Computed values

rigid-ion Morse (force field) run on Li2O (space group No. 224) (remark: doubtful: the cell is unstable against strain in DFT) finished: elastic constant C11 = 61.52 GPa, elastic constant C12 = 68.36 GPa, elastic constant C44 = 17.63 GPa
PBEsol run on Ru3Ag (space group No. 221) finished: volume = 14.1 Å³/atom
SevenNet-l3i5 (machine-learned potential) run on Pb4NiCr3 (space group No. 164) finished: formation energy = 0.49 eV/atom
PBEsol run on Sn2CdSe2Te (space group No. 5), C2 order with 50% unlike pairs finished: calculated band gap = 0.00 eV
optB88-vdW run on hexagonal InNi2 (space group No. 194), at 2.5 GPa finished: volume = 14.0 Å³/atom; vs measured: InNi2 (P63/mmc) at ambient pressure: volume = 12.97 Å³/atom (diffraction)
PBE run on TiZr3O8 (space group No. 38) finished: volume = 11.3 Å³/atom
RPBE run on NaAgClBr (space group R3m) finished: elastic constant C13 = 17.30 GPa, elastic constant C33 = 30.41 GPa, elastic constant C44 = 4.21 GPa
PW91 run on PbZrBa2O6 (space group No. 123) (remark: doubtful: it includes the strain energy of another functional's geometry) finished: formation energy = -2.58 eV/atom
HSE06 run on Hg3S2Te (space group No. 156) finished: calculated band gap = 0.00 eV
PBE0 run on Cd5Se2Te3 (space group No. 119) finished: calculated smallest direct gap = 1.757 eV
AM05 run on L12 Cu3Ag (space group Pm-3m), +2% biaxial strain in the (001) plane finished: volume = 12.7 Å³/atom
PBE run on Ti2MnCdO6 (space group No. 146), -0.75% biaxial strain in the (0001) plane finished: net magnetic moment = 0.50 μB/atom
PBEsol run on Pt6FeMn (space group No. 123), +0.5% biaxial strain in the (100) plane finished: net magnetic moment = 1.08 μB/atom
r²SCAN run on Ga2In2AsSb3 (space group No. 44), at 0.5 GPa finished: lattice constant a = 5.481 Å, lattice constant b = 5.511 Å, lattice constant c = 13.97 Å, density = 6.371 g/cm³, mean distance to the nearest neighbour = 2.713 Å
HSE06 run on Sc2GaAlO6 (space group R3) finished: calculated smallest direct gap = 6.511 eV
MACE-MPA-0+D3(BJ) (machine-learned potential) run on alpha-quartz BeF2, +1.5% biaxial strain in the (0001) plane finished: lowest optical phonon at the zone centre (negative if imaginary) = 87.23 cm⁻¹